DFT results

Calculations on Cu2Cd2Zn2GeS7 in Imm2 with DD-r²SCANH with spin-orbit coupling yield a calculated band gap of 0.68 eV.

With hybrid DFT (HSE06), we obtain for Ti16Ge8O47Te in P1 a calculated band gap of 3.76 eV.

With hybrid DFT (HSE06), we obtain for HgB4Se4 in P-3m1 a calculated band gap of 0.79 eV.

Calculations on Li2CoN in P21/c with hybrid DFT (HSE06) yield a calculated band gap of 0.14 eV.

With hybrid DFT (HSE06), we obtain for In2(CN2)3 in R-3c a calculated band gap of 3.39 eV.

With DFT (r2SCAN), we obtain for intermetallic Fe2TaAl in P4/mmm a calculated band gap of 0.42 eV.

With hybrid DFT (HSE06), we obtain for Bi2GeTeO8 in I-4 a calculated band gap of 2.96 eV.

With DD-r²SCANH with spin-orbit coupling, we obtain for Rb2AgSbO4 in P4/mmm a calculated band gap of 2.13 eV.

Calculations on Al8O7Cl8 in Pmm2 with r²SCAN+rVV10 yield a calculated band gap of 3.45 eV.

Calculations on BAsO4 in C2221 with hybrid DFT (HSE06) yield a calculated band gap of 6.38 eV.

Calculations on Ta5Ga2Sn in Fmmm with DFT (r2SCAN) yield a calculated band gap of 0.00 eV. In experiments on Ta5Ga2Sn (I4/mcm), the band gap is 0 eV (a metal, no gap).

With r²SCANh, we obtain for NaZn5V5O17(SO4) in P1 a calculated band gap of 3.75 eV.